Simulation summary

When monoclinic ordered Sr₀.₅Ca₀.₅Bi₂O₄ (Cm, monoclinic) is calculated with SCAN+rVV10 (remark: doubtful: it includes the strain energy of another functional's geometry), the E_form is -1.82 eV/atom. We ran PBEsol on triclinic MgP₄O₈ (P1̄, triclinic) and found that its reflectivity at 589 nm is 15.25 %, its n at 589 nm is 2.280, its imaginary refractive index (589 nm) is 0.054, its n at 193 nm is 1.949 and its imaginary refractive index (193 nm) is 0.798. We ran PET-OMat-S (machine-learned potential) on mu-Nb6Co7 (R-3m) (at 10 GPa) and found that its cell volume per atom is 13.1 Å3/atom. We ran GW (G0W0@HSE06) on monoclinic C₂H₄N₄ (P2₁/c, monoclinic) (at 1 GPa) and found that its computed VBM–CBM gap is 8.04 eV. When triclinic CH₇F₅N₆O₂S (P1̄, triclinic) is calculated with rVV10 (remark: without LO-TO splitting), the highest phonon wavenumber at q = 0 (without LO–TO splitting) is 3549 cm-1. We ran rVV10 on rhombohedral LaBr₃ (R3̄, rhombohedral) and found that its direction-averaged hole mass mh (harmonic mean) is 1.094 mₑ, its G_VRH is 2.96 GPa, its Hill-averaged Young's modulus is 8.10 GPa, its second-order elastic constant C11 is 15.69 GPa and its second-order elastic constant C12 is 12.81 GPa. We ran LDA on tetragonal Au₂PtAl₃ (P4/mmm, tetragonal) and found that its wavenumber of the lowest-lying optical phonon at the Brillouin zone centre (negative if imaginary) is 32.13 cm-1. We ran PBEsol+SOC on orthorhombic PtU (Cmcm, orthorhombic) (remark: doubtful) and found that its DOS near EF (about ±0.2 eV) is 2.428 states/eV per atom and its largest orbital moment magnitude on any atom is 0.405 μ_B. We ran rev-vdW-DF2 on trigonal Zn₂PbSrO₂S₂ (P3m1, trigonal) (+2.4% uniaxial strain along [11-20]) and found that its computed minimum direct band gap is 2.163 eV. When rhombohedral PbAl₂MgO₆ (R3, rhombohedral) is calculated with DD-PBE0, the computed VBM–CBM gap is 3.26 eV. When trigonal Zr₂C (P3̄m1, trigonal) is calculated with rMS-RPBEl, the cell volume per atom is 17.5 Å3/atom. When inverse perovskite InTi₃N (+1% biaxial strain in the (001) plane) is calculated with r2SCAN, the crystallographic density Dx is 6.163 g/cm3, the mean distance to the closest neighbouring atom is 2.256 angstrom, the shortest Ti nearest-neighbour distance is 2.051 angstrom, the d_max from Ti to its first coordination shell is 2.115 angstrom and the strain perpendicular to the (001) plane is -2.032 %. Experiment gives unstrained InTi3N (cubic, Pm-3m) a density of 6.15 g/cm³ (X-ray density). We ran LDA on rhombohedral In₂S₂Te (R3m, rhombohedral) (-1.5% uniaxial strain along [0001]) and found that its DOS near EF (about ±0.2 eV) is 0.253 states/eV per atom. We ran r2SCAN on monoclinic SnCd₆S₃Se₄ (Cm, monoclinic) (+1% biaxial strain in the (001) plane) and found that its unit-cell parameter a is 17.50 angstrom, its b-axis lattice constant is 4.036 angstrom, its c-axis lattice parameter is 9.713 angstrom, its crystallographic density Dx is 6.308 g/cm3, its mean distance to the closest neighbouring atom is 2.775 angstrom and its shortest Se nearest-neighbour distance is 2.764 angstrom. When hexagonal AlPtCr (P6₃/mmc, hexagonal) is calculated with LAK (remark: not the ground state), the E_form is -0.65 eV/atom. We ran PBEsol on B2 GaCo (Pm3̄m, cubic) and found that its DOS near EF (about ±0.2 eV) is 0.706 states/eV per atom and its ⟨vF⟩ is 2.657 10⁵ m/s. We ran HSE06 on hexagonal IrGe (P6₃/mmc, hexagonal) and found that its computed VBM–CBM gap is 0.00 eV. In the lab, IrGe (Pnma) shows a band gap of 0 eV (a metal, no gap). We ran PBEsol on Li7Nb12O24 (P-1) and found that its bulk modulus K is 120 GPa. When Ba3Be3As2PH3 (R3) (+0.8% biaxial strain in the (10-10) plane) is calculated with PBEsol (remark: doubtful), the conduction-band effective mass is 1.30 mₑ. We ran r2SCAN on orthorhombic CoMnV₆ (Cmmm, orthorhombic) (Cmmm order) and found that its crystallographic density Dx is 7.120 g/cm3, its mean distance to the closest neighbouring atom is 2.504 angstrom, its unit-cell parameter a is 5.806 angstrom, its b-axis lattice constant is 17.41 angstrom and its c-axis lattice parameter is 5.806 angstrom. When tetragonal Ni₂Pt₂Co₃Ru (P4̄m2, tetragonal) (at 4 GPa) is calculated with r2SCAN, the DOS near EF (about ±0.2 eV) is 0.713 states/eV per atom, the spin polarization ratio near the Fermi energy is -38.46 % and the largest single-site spin moment (m_max) is 2.117 μ_B. When MgNa2SnS4 (I-4) (on the lattice of MgNa2SnSe4) is calculated with r2SCAN, the ΘD (elastic) is 239.1 K. We ran r2SCAN on orthorhombic AuNi₂ZrHf (Cmmm, orthorhombic) (+2% biaxial strain in the (001) plane) and found that its computed VBM–CBM gap is 0.00 eV. When monoclinic HfMg₃Se₂Br₆ (P2₁/c, monoclinic) is calculated with PBEsol (remark: doubtful), the conduction-band effective mass is 1.06 mₑ. When monoclinic Ni₂PtCoSi₄ (Pm, monoclinic) is calculated with PBEsol, the cell volume per atom is 12.5 Å3/atom. We ran r2SCAN on LaY3Ag2 (P4/mmm) and found that its DOS near EF (about ±0.2 eV) is 1.043 states/eV per atom. We ran r2SCAN on orthorhombic TaGaPb₄O₈ (Cmmm, orthorhombic) (at 6 GPa) and found that its unit-cell parameter a is 5.499 angstrom, its b-axis lattice constant is 12.80 angstrom, its c-axis lattice parameter is 5.494 angstrom, its crystallographic density Dx is 10.37 g/cm3, its mean distance to the closest neighbouring atom is 2.105 angstrom and its shortest Pb nearest-neighbour distance is 2.377 angstrom. When C3H3FN2O3 (P21/m) is calculated with HSE06+D3(BJ) (remark: doubtful), the direction-averaged hole mass mh (harmonic mean) is 5.303 mₑ. We ran MACE-MPA-0 (machine-learned potential) on PtGa2SnO6 (R3) (remark: without LO-TO splitting) and found that its highest phonon wavenumber at q = 0 (without LO–TO splitting) is 573 cm-1. We ran r2SCAN on trigonal Ag₂YbLiSb₂ (P3̄m1, trigonal) (+1.5% biaxial strain in the (0001) plane) (remark: doubtful: the average over energy may be far from the value at the Fermi level itself, and can even change the other way) and found that its DOS near EF (about ±0.2 eV) is 1.077 states/eV per atom. When NpS (Fm-3m) is calculated with HSE06, the net magnetic moment μ is 2.01 Bohr magnetons per atom. When PbCdSe2 (I-42d) is calculated with r2SCAN, the cell volume per atom is 34.0 Å3/atom.